## tetragonal FeCoPtNi5 intermetallic (P4/mmm)
EAM (force field) results
volume per atom: 11.2 A^3/atom

## trigonal Mg2ZnO3 (magnesium zinc oxide) (P-3m1), (0001) biaxial strain, ε = +1%
GGA-PBEsol results
volume per atom: 11.3 A^3/atom

## NaCl-type SnSe
AM05 results
volume per atom: 26.4 A^3/atom
observed: volume 27.27 Å³/atom (diffraction)

## hexagonal TaWCo6 intermetallic (P-6m2), spin-restricted
GGA-PBE results
volume per atom: 11.8 A^3/atom

## rhombohedral MgPbSe2 (magnesium lead selenide) (R-3m)
GGA-PBEsol results
volume per atom: 24.3 A^3/atom

## tetragonal ordered Ta0.5Nb0.5Se4 (P422)
MACE-MPA-0 (machine-learned potential) results
volume per atom: 23.1 A^3/atom

## monoclinic ordered Sc0.25Ga0.25Al0.5N (Pm), (010) biaxial strain, ε = +1.5%
GGA-PBEsol results
volume per atom: 11.8 A^3/atom

## rhombohedral ordered Mg0.5Zn0.5GeO3 (R3), under 6 GPa pressure
GGA-PBEsol results
volume per atom: 9.6 A^3/atom

## orthorhombic TiW intermetallic (Cmmm)
PET-MAD-S 1.6 (machine-learned potential) results
volume per atom: 16.1 A^3/atom

## α-cristobalite SiO2, under uniaxial strain of +1% in the [110] direction
GGA-PBE results
volume per atom: 15.5 A^3/atom
observed: unstrained SiO2 (P41212): volume 14.40 Å³/atom (338 K, diffraction)

## tetragonal CuScO2 (copper scandium oxide) (P4/mmm)
MACE-MPA-0 (machine-learned potential) results
volume per atom: 10.6 A^3/atom
observed: CuScO2 (P63/mmc): volume 12.77 Å³/atom (100 K, diffraction)

## orthorhombic TiNbSi4 (titanium niobium silicide) (F222)
GGA-PBEsol results
volume per atom: 14.1 A^3/atom

## monoclinic ordered Sn0.25Ge0.75S0.5Se0.5 (Pm), under uniaxial strain of +2.4% in the [010] direction
rev-vdW-DF2 results
volume per atom: 23.2 A^3/atom

## orthorhombic PdAuBi8 intermetallic (C222)
PET-OMat-S (machine-learned potential) results
volume per atom: 29.5 A^3/atom

## BaSrTi2O6 (Fm-3m), -1.5% uniaxial strain along [111]
GGA-PBEsol results
volume per atom: 12.2 A^3/atom

## tetragonal BaCuSnO4 (barium copper tin oxide) (I4mm), under 8 GPa pressure
GGA-PBEsol results
volume per atom: 12.8 A^3/atom

## rhombohedral Al5BN6 (R3), (0001) biaxial strain, ε = +0.5%
PET-OMAD-S (machine-learned potential) results
volume per atom: 9.7 A^3/atom

## orthorhombic ordered Ge0.5Sn0.5O2 (Cmmm)
SevenNet-0 (machine-learned potential) results
volume per atom: 11.1 A^3/atom

## AlB7N8 (Amm2)
PET-OMAD-S+D3(BJ) (machine-learned potential) results
volume per atom: 9.5 A^3/atom

## GeBiSb3Se7 (P3m1)
rev-vdW-DF2 results
volume per atom: 26.7 A^3/atom

## triclinic Ag2ZnSiSe4 (P1)
GGA-PBE results
volume per atom: 25.0 A^3/atom

## trigonal In3P2As (P3m1)
GFN1-xTB (tight binding) results
volume per atom: 27.0 A^3/atom

## trigonal Ge2SbScTe5 (P3m1)
rev-vdW-DF2 results
volume per atom: 29.1 A^3/atom

## tetragonal K2SbNbO6 (P4/mmm), under 10 GPa pressure
GGA-PBEsol results
volume per atom: 12.0 A^3/atom